rock-salt SrS (Fm-3m) was studied in GW (G₀W₀@PBE), where its theoretical Eg equals 3.80 eV. Measurements on it find a band gap of 4.32 eV (an indirect gap, at an unstated temperature). Within HISS, the (11-20) SrHOBr surface (P63mc) (6.2 Å thick layer) is found to have a theoretical Eg of 5.97 eV. Within MS-PBEl, Ta2Hf6Si2GeC (C2) is found to have a theoretical Eg of 0.00 eV. A 2D sheet of GeSSe (Pmm2) (layer count 1) was studied in HSE06+D3, where its theoretical Eg equals 1.54 eV. The (100) surface of VW (P4/nmm) (9.2 Å film) was studied in r2SCAN+SOC, where its theoretical Eg equals 0.00 eV. Sn2PdMg2 (I41/amd) was studied in GGA-PBEsol, where its theoretical Eg equals 0.00 eV. Within HSE, the (100) Rh2ScSi2 surface (I4/mmm) (5.9 Å thick layer) is found to have a theoretical Eg of 0.00 eV. AuCu3-type In3Tm was studied in LDA+U+SOC, where its theoretical Eg equals 0.00 eV. When it is measured, the band gap is 0 eV (metallic, no gap). Within HSE, the (001) surface of Sn2GeSi (P21/m) (20.9 Å film, hydrogen-capped) is found to have a theoretical Eg of 0.87 eV. the (10-10) In3AuCa3Ge2 surface (P-62m) (6.3 Å thick layer) was studied in r²SCAN, where its theoretical Eg equals 0.00 eV. A sheet of ScSCl (Pmmn) (1 layer) was studied in GW (G₀W₀@r2SCAN), where its theoretical Eg equals 4.43 eV. the (100) PtRu6 surface (C2/m) (4.4 Å thick layer) was studied in r²SCAN, where its theoretical Eg equals 0.00 eV.